Simulation summary

Crystal & Symmetry & System & Theory & Remark & Result & experiment \\
\hline
trigonal Cd1 Mg2 O3 & P$\bar{3}$m1, trigonal & - & strained cells' levels (r2SCAN, without spin-orbit coupling) & - & electron deformation potential 4.0 eV & - \\
RbLi2I2Br & Pmn21 & - & r2SCAN+rVV10 & - & volume 36.0 Å³ per atom & - \\
orthorhombic ordered Sc$_{0.5}$Al$_{0.5}$N & Pna2$_1$, orthorhombic & - & DFT-r2SCAN & - & maximum thickness-mode coupling k_t² for longitudinal bulk acoustic waves 28.9 %; maximum longitudinal piezoelectric coefficient d$_{33}$ 46.3 pC/N; maximum longitudinal piezoelectric constant e$_{33}$ 3.01 C/m²; maximum effective transverse piezoelectric coefficient e$_{31}$,f 3.54 C/m²; piezoelectric voltage coefficient g$_{33}$ along the direction of its maximum 153.1 mV m/N; highest thin-film figure of merit for energy harvesting (e31,f²/ε) 65.1 GPa & - \\
LuMoO3 & Pnma & - & r2SCAN+U & - & calculated energy band gap 3.35 eV & - \\
monoclinic Ag1 In2 Rb1 Te4 & C2/c, monoclinic & - & DFT-r2SCAN & - & magnetic moment per atom 0.00 Bohr magnetons per atom & - \\
brannerite-type ZnV$_2$O$_6$ & C2/m, monoclinic & - & DFT-r2SCAN & - & calculated energy band gap 2.62 eV & band gap = 2.09 eV (powder, diffuse reflectance) \\
1T-NbTe2 & P-3m1 & - & vdW-DF3-opt2 & - & volume 26.3 Å³ per atom & NbTe2 (C2/m): volume = 26.20 Å³/atom (diffraction) \\
SrNi2As & R-3m & - & DFT-PBEsol & - & volume 18.3 Å³ per atom & - \\
MnPd4 & I4/m & - & r2SCAN, for the best-conducting or the mean polarisation & - & lowest plasmon energy ħω_p (highest-conductivity or averaged polarization) 7.92 eV & - \\
NiAs-type MgTe & P6$_3$/mmc, hexagonal & bands: hse06, direction: fastest, kelvin: 300, field: 100, length: 50 & ensemble Monte Carlo (on r2SCAN's valleys corrected by HSE06) & with couplings borrowed from higher states & peak drift velocity v$_p$ of electrons 1.31 10⁷ cm/s; field strength at which the electron drift velocity rises to 90% of its maximum 65 kV/cm; electric field at peak electron drift velocity 87 kV/cm; electron velocity roll-off from the peak field E$_p$ to 2E_p 25 %; electron drift velocity v$_d$ at E = 100 kV/cm 1.28 10⁷ cm/s; average electron energy at 100 kV/cm 0.457 eV & - \\
monoclinic Ir1 S1 Si1 & P2$_1$/c, monoclinic & - & DFT-HSE06 & - & formation energy per atom -0.70 eV per atom & - \\
tetragonal Cu1 O6 Sr2 Ta1 & I4/m, tetragonal & - & r2SCAN+U & - & volume 12.2 Å³ per atom & - \\